Li2CdSnGa2 (space group R3m) was studied in MACE-MPA-0 (machine-learned potential), where its ΔEf equals -0.2 eV per atom.
Ti4S5Se3 (space group P3m1) (P3m1 atomic arrangement with 15% mixed pairs) was studied in PBE+D3(BJ), where its ΔEf equals -1.2 eV per atom.
When BiSBr (Pnma) is measured, the formation enthalpy is -168.2 kJ/mol (powder, 298 K, decomposition pressure measurements). BiSBr (space group Pmmn) was studied in rev-vdW-DF2, where its ΔEf equals -0.7 eV per atom.
Within RPBE, MoCrS6 (space group Fm-3m) (remark: doubtful: it includes the strain energy of another functional's geometry) is found to have a ΔEf of 0.2 eV per atom.
Hf3Zr5N8 (space group P3m1) was studied in GGA-PBEsol (remark: doubtful: it includes the strain energy of another functional's geometry), where its ΔEf equals -2.1 eV per atom.
Ba2TiSnO6 (space group P4/mmm) was studied in GGA-PBEsol (remark: doubtful: it includes the strain energy of another functional's geometry), where its ΔEf equals -2.7 eV per atom.
Within DFT-LDA, AlScO3 (space group Pm-3m) is found to have a ΔEf of -3.3 eV per atom.
Within PET-MAD-S 1.6 (machine-learned potential), La2TiN2S2 (space group P-6m2) is found to have a ΔEf of -1.5 eV per atom.
WMoSeTe3 (space group P3m1) was studied in r2SCAN meta-GGA (remark: doubtful: it includes the strain energy of another functional's geometry), where its ΔEf equals -0.3 eV per atom.
In the lab, Ag3Sn (ε, Pmmn) shows a formation enthalpy of -16.7 kJ/mol (298 K, nominal composition Ag0.744Sn0.256, tin solution calorimetry). Ag3Sn (space group P-6m2) was studied in r2SCAN meta-GGA (remark: doubtful: it includes the strain energy of another functional's geometry), where its ΔEf equals 0.2 eV per atom.
Within GGA-PBE, NbTe4 (space group P4/mcc) is found to have a ΔEf of -0.3 eV per atom.
Within DFT-LDA, ZnCu3O4 (space group P4mm) is found to have a ΔEf of -0.7 eV per atom.
Within MACE-MPA-0 (machine-learned potential), Sc2InN3 (space group C2/m) (C2/m atomic arrangement with 50% mixed pairs) is found to have a ΔEf of -1.2 eV per atom.
Within GGA-PBEsol, HfTi3O8 (space group Imm2) (remark: doubtful: it includes the strain energy of another functional's geometry) is found to have a ΔEf of -3.2 eV per atom.
InAl3As4 (space group Amm2) was studied in GGA-PBEsol, where its ΔEf equals -0.4 eV per atom.
Within PBE+U, Ba4AuMnO6 (space group Cmcm) is found to have a ΔEf of -2.4 eV per atom.
CoAl2 (space group I4/mmm) was studied in AM05, where its ΔEf equals -0.3 eV per atom.
Within MACE-MPA-0 (machine-learned potential), GePb2O6 (space group C222) is found to have a ΔEf of -1.0 eV per atom.
Pt2LiAg3H4 (space group C2) was studied in GGA-PBEsol, where its ΔEf equals -0.1 eV per atom.
Within GGA-PBE, Sn2TiTaO6 (space group P4/mmm) is found to have a ΔEf of -2.1 eV per atom.
Within GGA-PBE, Cd5S4Se (space group R3m) is found to have a ΔEf of -0.6 eV per atom.
Experimentally, WO3 (P21/c) has a formation enthalpy of -200.84 kcal/mol (298 K). Within GGA-PBEsol, WO3 (space group Pbcm) is found to have a ΔEf of -2.2 eV per atom.
Within GGA-PBE, Hg4Zn2Se3Te3 (space group Pm) is found to have a ΔEf of -0.3 eV per atom.
Within GGA-PBE, InGaTe3 (space group R3c) is found to have a ΔEf of -0.2 eV per atom.
LiNbSe3 (space group C2/c) was studied in GGA-PBEsol, where its ΔEf equals -0.8 eV per atom.
In6Se7 (space group P2_1/m) was studied in GGA-PBEsol (remark: doubtful: it includes the strain energy of another functional's geometry), where its ΔEf equals -0.5 eV per atom.
Within r2SCAN meta-GGA, B2 MgAu is found to have a ΔEf of -0.6 eV per atom.
Experimentally, ScN (Fm-3m) has a formation enthalpy of -1.474 eV/atom (single crystal, 298 K). Within GGA-PBEsol, ScN (space group Fm-3m) is found to have a ΔEf of -2.1 eV per atom.
Within LAK, CoNi3Si8 (space group Pm-3m) (remark: doubtful: it includes the strain energy of another functional's geometry) is found to have a ΔEf of -0.2 eV per atom.
Within DFT-LDA, TaMo (space group R-3m) (remark: doubtful: it includes the strain energy of another functional's geometry) is found to have a ΔEf of -0.1 eV per atom.
PtGe2 (space group P6/mmm) was studied in r2SCAN meta-GGA, where its ΔEf equals 0.4 eV per atom.
Within GGA-PBEsol, ScInN2 (space group P4/mmm) is found to have a ΔEf of -0.9 eV per atom.